Computed values

According to r2SCAN meta-GGA, Sc3Ni6SiB2 in R-3m, no. 166 has a shear modulus G of 89 GPa and an E-modulus of 228 GPa.
According to r2SCAN meta-GGA, Rb2NaTlF6 in Fm-3m, no. 225 has a volumetric mass density of 5.00 g/cm3, a ΔE vs. competing phases of -41 meV atom⁻¹ and a cohesive energy (E_coh) of 3.67 eV per atom.
At the HSE06 hybrid DFT level, Na2LaAuO3 in P4/mmm shows a theoretical direct band gap of 2.72 eV.
At the r2SCAN+rVV10 level, ordered Cs0.5K0.5BeVO4 in P-3m1, no. 164 shows a volumetric mass density of 3.37 g/cm3 and a cohesive energy (E_coh) of 5.70 eV per atom.
At the r2SCAN+rVV10 level, RbVSe2 in Fddd, no. 70 (no spin) shows an E_form of -1.11 eV per atom.
According to r2SCAN+rVV10, Hf7O8N4 in P-1, no. 2 has a volume of 11.9 Å³ per atom.
According to r2SCAN meta-GGA, Cs2MgSn4 in F-43m has a net spin moment of 0.00 Bohr magnetons per atom.
At the r2SCAN+U level, CrReO4 in I41md, no. 109 shows a volume of 10.5 Å³ per atom. In the lab, CrReO4 (C2/m) shows a volume of 10.23 Å³/atom (diffraction).
According to r2SCAN0, CsPF6 (cesium hexafluorophosphate) in R-3, no. 148 has an E_form of -3.14 eV per atom. When CsPF6 (Fm-3m) is measured, the formation enthalpy is -2379 kJ/mol (298 K).
At the Boltzmann equation in PET-MAD, on a structure that the potential relaxed and DFT didn't level, KRh2SbO6 in R-3, no. 148 (temperature: 300) shows a coherence (tunnelling) conductivity normalised to total κ_L at 300 K (BTE, MLIP force constants) of 3 %, a four-phonon scattering rate normalized to the total rate for heat-carrying phonons at 300 K (BTE with MLP force constants) of 8 % and a phonon mean free path at 50% cumulative lattice thermal conductivity at 300 K (BTE, machine-learning potential) of 20.7 nm.
At the HSE06 hybrid DFT level, Sr2Co2O5 in Pmc21, no. 26 shows a theoretical energy gap of 2.69 eV.
At the HSEsol level, SrBe2P2 in I4/mmm, no. 139 shows a theoretical energy gap of 1.21 eV.
According to r2SCAN meta-GGA, Cs3TaTe4 in I-43m, no. 217 has a volumetric mass density of 4.59 g/cm3 and a ΔE vs. competing phases of -75 meV atom⁻¹.
According to r2SCAN0, cubic perovskite rubidium magnesium fluoride in Pm-3m, no. 221 has an E_form of -3.61 eV per atom.
At the diffusion Monte Carlo on cohesion (with LDA's fixed nodes) level, IO2 in P21/c shows a diffusion Monte Carlo cohesive energy of 2.27 eV per atom.
According to r2SCAN meta-GGA, EuCuP in P63/mmc, no. 194 has a largest atomic magnetic moment of 6.79 μ_B, a magnetization of 1.40 T, an abs(P(E_F)) of 96 % and an E(lowest non-FM order) − E(FM) of 19 meV per magnetic atom.
At the HSEsol level, CsAu3Se2 in P-3m1 shows a theoretical energy gap of 2.52 eV.
According to r2SCAN meta-GGA, GdPdAs in R3m, no. 160 has a volumetric mass density of 8.97 g/cm3, a ΔE vs. competing phases of 61 meV atom⁻¹, a cohesive energy (E_coh) of 4.87 eV per atom and a DOS(E_F) of 0.11 per eV per atom.
According to r2SCAN meta-GGA, NaRh2B2 in Fddd, no. 70 (no spin) has a volume of 13.9 Å³ per atom.
At the DFT (PBE) level, Cs2LiGdI6 in R-3m, no. 166 shows a net spin moment of 0.70 Bohr magnetons per atom.
According to r2SCAN meta-GGA, Li11MoTc9O40 in Amm2, no. 38 has a volumetric mass density of 3.55 g/cm3, a ΔE vs. competing phases of 18 meV atom⁻¹ and a cohesive energy (E_coh) of 5.00 eV per atom.
According to r2SCAN meta-GGA, Tl3ScF6 in R-3c, no. 167 has a volume of 20.1 Å³ per atom.
According to r2SCAN meta-GGA, CaYNi4 in F-43m, no. 216 (element: H) has a mean hydrogen binding energy in the H-filled host of 0.47 eV.
At the r2SCAN meta-GGA level, Ni3TeO6 (nickel orthotellurate) in R3, no. 146 (remark: the magnetic order is undecided) shows a net spin moment of 0.00 Bohr magnetons per atom.